Simulation summary

## Ho1 Ir1 in Pm-3m
OFR2 results
remark: 4f moments left out
spin moment of Ir: 0.00 μB

## perovskite NdScO3
r²SCAN0 results
remark: 4f levels left out
theoretical least direct gap: 7.33 eV
lab value: NdScO3 (Pnma): optical gap = 5.52 eV (extrapolated as a direct edge, at an unstated temperature, by spectroscopic ellipsometry, on a film)

## In1 K1 O6 Te2 in Pnma
PBE+D3 results
lattice constant a: 13.279 Å
lattice constant b: 5.904 Å
lattice constant c: 8.264 Å
lab value: a = 13.304, b = 5.834, c = 8.251 Å (298 K, diffraction, on the paper's own axes)

## Bi1 Mg2 O6 V1 in Pnma
r²SCAN0 results
energy of formation: -2.48 eV per atom

## layered perovskite Sr2RuO4
vdW-DF2 results
elastic constant C33: 210 GPa
elastic constant C44: 59.0 GPa
elastic constant C66: 53.1 GPa
lab value: C33 = 257.2 GPa (tetragonal layered perovskite, single crystal, 4 K, resonant ultrasound spectroscopy), C44 = 65.7 GPa (300 K, resonant ultrasound spectroscopy), C66 = 61.2 GPa (300 K, resonant ultrasound spectroscopy)

## half-Heusler TiNiSn in F-43m
r²SCAN+rVV10 results
longitudinal speed of sound: 5.79 km/s
transverse speed of sound: 3.27 km/s
Debye temperature: 421 K
lab value: Debye temperature = 417 K (calorimetric, low-temperature specific heat)

## F1 Hg1 in I4/mmm
HSE06 results
volume: 20.0 Å³ per atom
lab value: volume = 18.25 Å³/atom (diffraction)

## A15 V3Ir
vdW-DF2 results
lattice constant a: 4.873 Å
lab value: a = 4.785 Å (Cr3Si type)

## rock-salt CaS in Fm-3m
r²SCAN+D4 results
theoretical least direct gap: 3.61 eV
lab value: smallest direct gap = 5.34 eV (NaCl structure, 2 K, at X)

## YCl3 in C2/m
B3LYP results
remark: it relaxed far from the starting structure
theoretical least direct gap: 6.86 eV

## cubic Laves phase YRh2
r2SCAN results
energy of formation: -0.77 eV per atom
lab value: formation enthalpy = -196.2 kJ/mol (powder, direct synthesis calorimetry at 1473 K)

## zinc-blende CdTe
vdW-DF-cx results
volume: 34.5 Å³ per atom
lab value: volume = 34.01 Å³/atom (diffraction)

## Ba3GeS5 in Pnma, on the r2SCAN+rVV10 structure
HISS results
theoretical least direct gap: 3.72 eV
lab value: band gap = 3.0 eV (orthorhombic, single crystal)

## delta-AlO(OH) in Pmn2_1
BLYP results
bulk modulus: 116 GPa
lab value: bulk modulus = 152 GPa (powder, static compression)

## C15 ScIr2 in Fd-3m
PBE results
lattice constant a: 7.402 Å
lab value: a = 7.347 Å (C15)

## Heusler Co2VGa
revPBE results
energy of formation: -0.29 eV per atom
lab value: formation enthalpy = -113 kJ/mol (at 298 K, by direct synthesis calorimetry)

## Ga2 Mg1 S4 in C2/c
r²SCAN+D4 results
volume: 20.7 Å³ per atom
lab value: volume = 20.81 Å³/atom (diffraction)

## CsBi4Te6 in C2/m
PBEsol results
lattice constant a: 51.551 Å
lattice constant b: 4.378 Å
lattice constant c: 14.354 Å
cell angle β: 101.37 degrees
lab value: a = 51.92, b = 4.402, c = 14.512 Å (single crystal, 293 K, single-crystal X-ray diffraction, on the paper's own axes)

## Cd1 Na2 S4 Sn1 in C2, structure from r2SCAN with the rVV10 vdW correction
an optimally tuned hybrid with spin-orbit coupling results
theoretical band gap: 3.81 eV

## B6 Y1 in Pm-3m
MS2 results
lattice constant a: 4.082 Å
lab value: a = 4.113 Å (cubic, CsCl type)

## Ag2MoO4 in Fd-3m
SCAN results
lattice constant a: 9.274 Å
lab value: a = 9.28 Å (H1_1 (spinel type), diffraction)

## Ce1 Na1 P2 Se6 in P2_1/c
BEEF-vdW results
spin moment of Ce: 1.02 μB

## MnV2O4 in Fd-3m
PBE0 results
lattice constant a: 8.510 Å
lab value: a = 8.522 Å (cubic spinel, 298 K)

## orthorhombic GeS in Pnma
vdW-DF2 results
energy of formation: -0.41 eV per atom
lab value: formation enthalpy = -69 kJ/mol (orthorhombic)